formula	symmetry	case	method	result	experimental value
Nd2HgGeO6	P4/mmm	-	PBEsol	net magnetic moment 0.67 μB/atom	-
LaAlO3	R-3	-	PBEsol	volume 12.3 Å³/atom	LaAlO3 (Pm-3m): volume 11.11 Å³/atom (diffraction)
InGa3Se4	P3m1	-2% biaxial strain in the (0001) plane	PBE+D3(BJ)	volume 24.9 Å³/atom	-
BaSrTiZrO6	F-43m	-	HSE06	calculated smallest direct gap 3.935 eV	-
cubic PbHfO3	Pm-3m	started as Pmmm	PBEsol	volume 13.9 Å³/atom	PbHfO3 (Pbam): volume 14.10 Å³/atom (100 K, diffraction)
Ba2ZrHfO6	Fm-3m	-	MACE-MPA-0 (machine-learned potential)	energy relative to the P4/mmm structure -0.95 meV/atom	-
CdRuP2	R3m	-	PBE	mean Fermi velocity 3.525 10⁵ m/s	-
RbLaSn2S6	P4/mmm	-	PBEsol	lattice constant a 4.910 Å; lattice constant c 10.20 Å; density 4.418 g/cm³; mean distance to the nearest neighbour 2.687 Å	-